Computed values

Q: What does r²SCAN+D4 give for CuF2 (copper difluoride) (Pna2_1)?
A: The volume is 11.2 Å³ per atom.
When CuF2 (P21/c) is measured, the volume is 11.45 Å³/atom (diffraction).

Task: estimate the r²SCAN+rVV10 result for Ba2Cu3O4Br2 (P4/mmm).
Answer: volume 21.0 Å³ per atom
In experiments on Ba2Cu3O4Br2 (I4/mmm), the volume is 20.31 Å³/atom (diffraction).

Q: What does r2SCAN give for Na6Pb3P4S16 (R3m)?
A: The volume is 23.4 Å³ per atom.
In experiments on Na6Pb3P4S16 (R3m), the volume is 23.25 Å³/atom (293 K, diffraction).

Q: What does r²SCAN+U give for BeCr2O7 (P42/m) (no spin)?
A: The volume is 24.9 Å³ per atom.